Simulation summary

BEEF-vdW run on GdScO3 (Pnma), -2% uniaxial strain along [001] finished: net moment = 1.40 μB per atom
r2SCAN+SOC run on Co2AuSn2 (No. 156), pressure: 3 GPa finished: net moment = 0.42 μB per atom
DFT-r2SCAN run on Mn3CdN (No. 221) (remark: not the ground state) finished: net moment = 2.09 μB per atom
DFT (LDA) run on MnGa2S4 (No. 164) (remark: not the ground state) finished: net moment = 0.69 μB per atom
r2SCAN+rVV10 run on FrMnCl3 (No. 194) (remark: not the ground state) finished: net moment = 1.00 μB per atom
r2SCAN+rVV10 run on antiperovskite ZnCo3N finished: net moment = 0.71 μB per atom
DFT-r2SCAN run on Er2Ni2Al (Immm) finished: net moment = 1.17 μB per atom
r2SCAN+D3(BJ) run on Na2InRhCl6 (No. 146), cell parameters taken from Na2LiRhCl6 finished: net moment = 0.20 μB per atom
rMS-RPBEl run on Heusler Co2FeSn (Fm-3m) finished: net moment = 1.49 μB per atom [experiment: Co2FeSn (Fm-3m): saturation moment per atom 1.295 μB (film, 5 K, magnetometry)]
r2SCAN+SOC run on Cu3Au-type VPt3, +1.5% strain applied along the [001] axis (remark: doubtful) finished: net moment = 0.34 μB per atom [experiment: unstrained VPt3 (Cu3Au type, Pm-3m): saturation moment per atom 0.0253 μB (atomically ordered)]
optB86b-vdW+SOC run on L12 PtCo3 finished: net moment = 1.38 μB per atom
DFT-HSE06 run on Fr2MoAuI6 (Fm-3m) finished: net moment = 0.30 μB per atom